Computed values

crystal & space group & case & experiment & method & remark & result \\
\hline
MnCo7 & Cmm2 & - & - & DFT-PBE & - & net spin moment 1.71 μB/atom \\
WC-type MoP & - & (10-10)-plane biaxial strain: -2% & - & DFT-r2SCAN & - & softest optical mode frequency at q = 0 (negative if unstable) 414.8 cm^-1 \\
PtAuSn8 & C222 & +2.4% biaxial strain in the (010) plane & - & DFT-PBE & - & lattice constant a 6.794 Å; cell length b 11.57 Å; c 6.722 Å; ρ 8.429 g/cm^3; mean nearest-neighbour (NN) spacing 2.866 Å; shortest Au nearest-neighbour distance 2.955 Å \\
Sc2ZrAs2Se2 & Pmmm & - & - & DFT-r2SCAN & - & average DOS within approximately ±0.2 eV of the Fermi level 0.347 states/eV per atom \\
Bi5SbTe6 & P3m1 & - & - & PET-MAD-S 1.6+D3(BJ) (machine-learned potential) & - & volume per atom 34.3 Å³ per atom \\
Ga2Ag2TaSc & Pmc21, no. 26 & - & - & DFT-PBEsol & - & E_f -0.23 eV per atom \\
ZrNb5CN5 & P3m1 & - & - & PET-OMat-S (machine-learned potential) & - & E_f -1.06 eV per atom \\
Ge3Si & P-3m1 & +1.6% uniaxial strain along [0001], other dimensions held & - & RPBE & - & softest optical mode frequency at q = 0 (negative if unstable) 55.57 cm^-1 \\
AlCu2Ru & F-43m, no. 216 & - & - & SevenNet-0 (machine-learned potential) & - & E_f -0.15 eV per atom \\
BiZrLaKO6 & F-43m, no. 216 & - & - & DFT-PBEsol & - & average DOS within approximately ±0.2 eV of the Fermi level 0.218 states/eV per atom \\
ZrHf2GeO8 & P2/m, no. 10 & (001)-plane biaxial strain: -1.5% & - & DFT-r2SCAN & - & lattice constant a 4.648 Å; cell length b 3.110 Å; c 9.647 Å; ρ 7.726 g/cm^3; mean nearest-neighbour (NN) spacing 1.990 Å; shortest Zr nearest-neighbour distance 2.070 Å \\
TiPbO3 & R3m, no. 160 & - & TiPbO3 (tetragonal, P4mm): highest zone-centre phonon 794 cm⁻¹ (single crystal, A1(LO3) mode, Raman) & DFT (LDA) & without LO-TO splitting & highest Γ-point phonon frequency 576 cm^-1 \\
HfSeTe & C2/m, no. 12 & -1.5% [010] uniaxial strain & - & DFT-PBE & doubtful: it includes the strain energy of another functional's geometry & E(ε) − E(0) 5.429 meV atom⁻¹ \\
NbMoN2 & P-6m2 & - & - & DFT-PBE & - & volume per atom 10.6 Å³ per atom \\
LiNa3Br4 & P-43m, no. 215 & - & - & PW91 & doubtful & hole eff. mass (directional harmonic avg.) 1.843 m0 \\
Mo2NbTi & Imm2, no. 44 & (001)-plane biaxial strain: +2.4% & - & DFT-PBEsol & - & largest Ti–ligand distance in the first coordination shell 3.232 Å; out-of-plane strain ε⊥ for the (001) orientation -2.755 % \\
Nb & - & at 16 gigapascals & - & LAK & - & average DOS within approximately ±0.2 eV of the Fermi level 1.391 states/eV per atom; average Fermi velocity 6.038 10⁵ m/s \\
D022-Ga3Ti & - & -2% [110] uniaxial strain & unstrained Ga3Ti (I4/mmm): volume 15.67 Å³/atom (diffraction) & DFT-PBE & - & volume per atom 15.7 Å³ per atom \\
ZrGe3O8 & C2/m, no. 12 & - & - & mBJ & - & computed band gap Eg 3.71 eV \\
LuVIn & Fmm2 & - & - & DFT (LDA) & - & average DOS within approximately ±0.4 eV of the Fermi level 0.886 states/eV per atom; largest atomic spin magnetic moment 1.723 Bohr magnetons \\
SnTiBa2O6 & P4/mmm, no. 123 & (110)-plane biaxial strain: -1% & - & SCAN & - & effective mass of electrons 0.39 m0 \\
TiF2Cl2 & Cmmm, no. 65 & (010)-plane biaxial strain: -0.5% & - & DFT (LDA) & doubtful & hole eff. mass (directional harmonic avg.) 1.414 m0 \\
Zr3Se4S2 & - & sheet & - & DFT-PBEsol & - & E_vac − E_CBM 5.26 eV \\
Co8NbTaTi2 & R3m, no. 160 & uniaxial [11-20] strain of +4.5%, laterally clamped & - & DFT-PBEsol & - & average DOS within approximately ±0.4 eV of the Fermi level 1.494 states/eV per atom; σ_uniaxial (tensile > 0) 16.39 GPa \\